Simulation summary

MS1 run on AlMg3Ba2 (R-3m, No. 166), neutral Mg interstitial (Mg_i), 24 atoms/cell finished: electronic density of states near the Fermi level (within about 0.4 eV) = 0.663 states/eV per atom
DFT (r2SCAN) run on ordered Ru5Si0.5Ge0.5 (C2/m, No. 12) finished: V/N = 13.6 Å³ per atom
DFT (r2SCAN) run on SrS2 (C2/c, No. 15), (010)-oriented surface, 6.7 Å thick layer finished: calculated band gap = 1.47 eV [lab value: SrS2 (C2/c): band gap 2.47 eV (nanostructure, diffuse reflectance)]
DFT (PBEsol) run on AlGaYLa (F-43m, No. 216) finished: electronic density of states near the Fermi level (within about 0.4 eV) = 0.504 states/eV per atom
DFT (PBEsol) run on Ni7Cr (P4/mmm, No. 123), vanadium-on-Cr substitution, 1/4 substitution (remark: doubtful) finished: substitution energy = -1.02 eV
DFT (LDA) run on Al4Au2PtAg (P21, No. 4) finished: electronic density of states near the Fermi level (within about 0.4 eV) = 0.187 states/eV per atom
DFT (r2SCAN) run on ZnMg5Ba3Sb6 (P31m, No. 157) finished: ΔHf = -0.90 eV atom⁻¹
HSE06@PBE run on ordered MoSe1.6Te0.4, neutral Te antisite on the Se site (TeSe) (site 4 of 8) in a sheet, 30 atoms/cell (remark: doubtful) finished: electron affinity (EA) = 3.39 eV
DFT (r2SCAN) run on CeCo4B4-type Rh4YB4, Al-on-B substitution (AlB), 1/16 substitution finished: substitution energy = -0.27 eV
r2SCAN+D4 run on In3AlSb4 (R3m), Te substituting for Sb (site 4 of 4), 1 in 16 finished: calculated largest energy gap near the Fermi level = 0.348 eV, calculated ε(lowest unoccupied) − ε(highest occupied) = 0.000 eV
DFT (r2SCAN) run on TiNi2CuAl2 (Amm2), (010) surface, 4.2 Å film finished: work function φ = 4.66 eV
hybrid DFT (HSE06) run on ordered Cd0.125Zn0.875Te (P3m1, No. 156), Ga-on-Zn substitution (GaZn) (site 5 of 7), 1/21 substitution (remark: doubtful: it includes the strain energy of another functional's geometry) finished: substitution energy = 1.43 eV
RPA@r2SCAN run on Nb2VCr (C2) (remark: doubtful: it includes the strain energy of another functional's geometry) finished: energy of mixing ΔE_mix (reference states: V3Cr and Nb3Cr, both in space group Immm) = 30.08 meV/atom
optPBE-vdW run on FeNaCs2H6 (P-3m1, No. 164) finished: net magnetic moment μ = 0.10 μB/atom
TM run on ZnNiRhHf (I-4m2, No. 119) finished: electronic density of states near the Fermi level (within about 0.4 eV) = 0.389 states/eV per atom
hybrid DFT (HSE06) run on Zn2Pb3S2Te3 (Cm, No. 8), neutral Pb antisite on the Te site (PbTe) (site 3 of 3), 30-site supercell, all Δμ = 0 relative to the elemental phases finished: E_form = 2.07 eV
PET-OMAD-S+D3(BJ) (machine-learned potential) run on D019 AlTi3, Ag-on-Al substitution (AgAl), 1/6 substitution finished: substitution energy = 1.44 eV
DFT (r2SCAN) run on Be12Au (I4/mmm), Pd substituting for Au, 1 in 4 finished: lattice parameter a = 7.302 Å, lattice parameter c = 4.243 Å, ⟨d⟩ from the doped site to its 20 NNs = 2.695 Å, lattice volume change on a per-atom basis = -0.970 %
DFT (PBEsol) run on Al3PAsSb (C2221, No. 20), (110)-oriented surface, 11.0 Å thick layer finished: electron affinity (EA) = 4.41 eV
hybrid DFT (HSE06) run on CuSrGe (P63/mmc, No. 194), (11-20)-oriented surface, 4.1 Å thick layer (remark: doubtful: it includes the strain energy of another functional's geometry) finished: surface energy per unit area = 0.90 J/m²
DFT (LDA) run on V2Ru2Ga (Cmcm), (110) surface, 11.9 Å film finished: calculated band gap = 0.00 eV
PET-OMat-S (machine-learned potential) run on Cu4NiPt4 (I4/mmm, No. 139) finished: lowest ω_opt(Γ) (< 0 if imaginary) = 78.30 cm-1
mBEEF run on PdGa4Al (I4/mcm), neutral Pd-on-Ga antisite, 24-atom cell finished: electronic density of states near the Fermi level (within about 0.4 eV) = 0.310 states/eV per atom
DFT (PBEsol) run on NiIr4La2Ge3 (P-4m2, No. 115), Ag-on-Ir substitution (AgIr) (site 2 of 3), 1/12 substitution finished: substitution energy = 1.27 eV
r2SCAN+D3(BJ) run on BaP2O4H4 (Ccce, No. 68), neutral vacancy on the Ba sublattice (VBa), 44-site supercell, all Δμ = 0 relative to the elemental phases finished: E_form = 12.05 eV
hybrid DFT (HSE06) run on Mg3SeS2 (Pm, No. 6) finished: reciprocal of the direction-averaged inverse hole effective mass = 0.750 m_e, energy of mixing ΔE_mix (reference states: MgSe and MgS, both in space group R3m) = 7.789 meV/atom
DFT (r2SCAN) run on Fe8Al2Si (C2/m), (100) surface, 5.0 Å film (remark: doubtful: it includes the strain energy of another functional's geometry) finished: surface energy per unit area = 2.03 J/m²
DFT (r2SCAN) run on ZnRu4Ti5 (P4/mmm, No. 123), (110)-oriented surface, 8.6 Å thick layer finished: electronic density of states near the Fermi level (within about 0.2 eV) = 0.741 states/eV per atom
DFT (LDA) run on ZnNiY2 (Fm-3m, No. 225), (110)-oriented surface, 4.8 Å thick layer finished: electronic density of states near the Fermi level (within about 0.2 eV) = 1.163 states/eV per atom
hybrid DFT (HSE06) run on CuAuBa2 (Fm-3m, No. 225), (110)-oriented surface, 11.0 Å thick layer (remark: doubtful) finished: electronic density of states near the Fermi level (within about 0.2 eV) = 0.796 states/eV per atom
DD-RSH-CAM run on SiO2 (P1), Au substituting for Si (site 2 of 4), 1 in 8 (remark: doubtful) finished: calculated largest energy gap near the Fermi level = 7.021 eV [lab value: undoped SiO2 (phase not stated): band gap 9.0 eV (300 K)]
DFT (PBEsol) run on FeGdC2 (Amm2, No. 38), (010)-oriented surface, 13.5 Å thick layer (remark: doubtful) finished: work function φ = 4.14 eV